DFT results

Co<sub>4</sub>Mn<sub>2</sub>GeSb (P4/mmm) by WC (remark: doubtful: the smearing may have much effect on the result) → net spin moment 1.37 μB/atom
Ni10SeS7 (P1) by HSE (remark: doubtful: it includes the strain energy of another functional's geometry) → formation enthalpy -0.33 eV atom⁻¹
BaSrInSbO6 (F-43m), on the lattice of BaSrNiSbO6 by LAK → calculated E<sub>g</sub>^dir 3.851 eV
CaY3Al8 (R3m), -2% biaxial strain in the (0001) plane by r²SCAN → mean atomic volume 19.8 A^3/atom
GaIr<sub>3</sub>Mg<sub>2</sub> (R-3m) by r²SCAN → formation enthalpy -0.36 eV atom⁻¹
scheelite WCaO<sub>4</sub> by GGA-PBEsol → formation enthalpy -2.70 eV atom⁻¹ [observed: formation enthalpy -1645 kJ/mol (298 K, Barin's thermochemical tables)]
Ba<sub>2</sub>SiTeSe<sub>3</sub> (P2<sub>1</sub>/m) by GGA-PBEsol → mean atomic volume 30.8 A^3/atom
Ir<sub>5</sub>Ta (C2/m) by PET-OMat-S (machine-learned potential) → mean atomic volume 15.0 A^3/atom
Al4CO4 (Cmc21), +1% uniaxial strain along [100], other dimensions held by HSE06+BSE → power reflection coefficient at 589 nm 9.961 %, refractive index n (λ = 589 nm) 1.922 [observed: unstrained Al4CO4 (orthorhombic): refractive index 2.01 (at 589 nm, greatest principal value)]
TiNiAl6 (C2) by r²SCAN → mean atomic volume 14.8 A^3/atom
V<sub>3</sub>Ti<sub>2</sub>N<sub>5</sub> (P-6m2) by r²SCAN → calculated energy band gap 0.00 eV
CdCN<sub>2</sub> (R-3m) by revTPSS → calculated E<sub>g</sub>^dir 2.439 eV
C2I4O2Pt2 (C2/c), -0.75% biaxial strain in the (001) plane by optB88-vdW (remark: doubtful) → directional harmonic mean hole mass ⟨1/m<sub>h</sub>*⟩⁻¹ 2.034 m0
Ni<sub>3</sub>AgSb<sub>2</sub>Bi (Cm) by GGA-PBEsol → N(E) within ~0.2 eV of E<sub>F</sub> 0.456 states/eV per atom
α-AgSbS2 (C2/c), -2.4% biaxial strain in the (100) plane by r²SCAN → strain energy E<sub>s</sub> 3.412 meV per atom, average in-plane stress (tensile positive) -0.928 GPa
CH<sub>3</sub>F<sub>2</sub>NOS (P-1) by r2SCAN+D4 → calculated energy band gap 5.66 eV
PtTi<sub>4</sub>Se<sub>10</sub> (P-3m1) by LDA (remark: doubtful: it includes the strain energy of another functional's geometry) → formation enthalpy -1.00 eV atom⁻¹
Cd7Se3Te4 (R3m) by r²SCAN → calculated E<sub>g</sub>^dir 0.599 eV
Zr2S (P63/mmc), at 2.5 GPa by HSE12s → N(E) within ~0.2 eV of E<sub>F</sub> 0.322 states/eV per atom
C18H4I4N4S4 (P-1) by MS1 (remark: doubtful) → electron band mass 1.89 m0
Pd<sub>4</sub>FeSi<sub>2</sub> (R-3m) by GGA-PBEsol → density 9.123 g/cm^3, mean nearest-neighbor separation 2.464 Å, lattice constant a 4.119 Å, c-axis length 19.98 Å, avg. 1NN shell distance (Pd site) 2.720 Å
PtPdSi2 (P21/m), -2% biaxial strain in the (100) plane by MACE-MPA-0 (machine-learned potential) → strain energy E<sub>s</sub> 10.72 meV per atom, average in-plane stress (tensile positive) -5.891 GPa
TiMnCoSn (F-43m) by r2SCAN+rVV10 → mean atomic volume 13.5 A^3/atom
ZrPbO<sub>3</sub> (R3c) by r²SCAN → strong-absorption onset (α = 10 μm⁻¹) 4.253 eV, power reflection coefficient at 589 nm 17.87 %, refractive index n (λ = 589 nm) 2.465, Im(ñ) at 589 nm 0.000, refractive index n (λ = 193 nm) 2.564, Im(ñ) at 193 nm 1.953 [observed: ZrPbO3 (Pbam): refractive index 2.18 (at 589 nm, middle principal value)]